Ag2TeSe4 (Pbam, orthorhombic), Ta_Te, 1-in-4 replacement by r2SCAN+rVV10 (remark: doubtful: it includes the strain energy of another functional's geometry) => substitution energy -2.7 eV
BiInRh (F-43m, cubic) by HSE12 => DOS within ~0.2 eV of EF 0.328 states/eV per atom, average electron speed at the Fermi level 9.772 10⁵ m/s
SnRuLa3(010) surface (P21/m, monoclinic), 3.6 Å thick layer by GGA-PBEsol => DOS within ~0.2 eV of EF 1.344 states/eV per atom
ordered Ta1.75Nb0.25C (P3m1, trigonal), B_C (site 4 of 4), B doping level: 25% by PBEsol+DMFT => maximum long-time d-shell magnetic moment in the paramagnetic phase 0.077 μB, max. instantaneous d moment 1.685 μB
MgGa5 (R32), neutral Ga-on-Mg antisite, 24-atom cell, Ga-rich by OFR2 (remark: doubtful: it includes the strain energy of another functional's geometry) => E_form 0.8 eV
PdPt7Ge3Si5 (Pm, monoclinic), V_Si^{×} (site 3 of 5), supercell of 32 atoms by r²SCAN => mean radial shift ⟨Δr⟩ of the defect's first neighbours (negative if inward) 0.019 angstrom, largest host-atom relaxation distance 0.132 angstrom
In5GaP6 (C2), (100) surface, 6.2 Å film by HISS => calculated E_gap 1.6 eV
Ni2CoFe(11-20) surface (P-3m1, trigonal), 4.9 Å thick layer by HSE => calculated E_gap 0.0 eV
CsC2O2 (C2/m, monoclinic), V_O^{×}, supercell of 40 atoms by r²SCAN => mean radial shift ⟨Δr⟩ of the defect's first neighbours (negative if inward) -0.084 angstrom, largest host-atom relaxation distance 0.128 angstrom
HfTi5Nb2N8 (I4/mmm) by HSE => DOS within ~0.4 eV of EF 0.374 states/eV per atom
ThCr2Si2-type Fe2TbGe2 by HSE (remark: doubtful: the run may have ended in a false, metastable or unconverged electronic or spin state) => magnetic moment per atom 2.3 μB/atom [observed: saturation moment per atom = 1.7 μB (in a saturating field, along c, 2 K, SQUID magnetisation at 70 kOe)]
Al7Cu5Zr (C2, monoclinic), Al_Cu^{×} (next to 6 Al and 4 Cu), supercell of 26 atoms by HSE => DOS within ~0.4 eV of EF 0.223 states/eV per atom
Al2Ga4Ca3(010) surface (C2/m, monoclinic), 8.8 Å thick layer by HSE (remark: doubtful: it includes the strain energy of another functional's geometry) => surface energy σ 1.0 J/m^2
NiHf3Ge2 (Pnma, orthorhombic) by PBEsol+DMFT => maximum long-time d-shell magnetic moment in the paramagnetic phase 0.058 μB, max. instantaneous d moment 1.019 μB, ratio of the quasiparticle effective mass to the band mass 1.061
HfAg2RbCsSe4 (P2, monoclinic), Ta_Hf, 1-in-4 replacement by r²SCAN => lattice parameter a 6.320 angstrom, b-axis lattice constant 6.241 angstrom, cell parameter along the c axis 7.729 angstrom, average distance from the dopant site to its 4 nearest neighbors 2.484 angstrom, change in average atomic volume -0.266 %
Mo2Zn3O9 (P21/m, monoclinic) by SOGGA11 => calculated widest DOS gap near the Fermi level EF 3.584 eV, calculated energy gap between occupied and unoccupied states 3.584 eV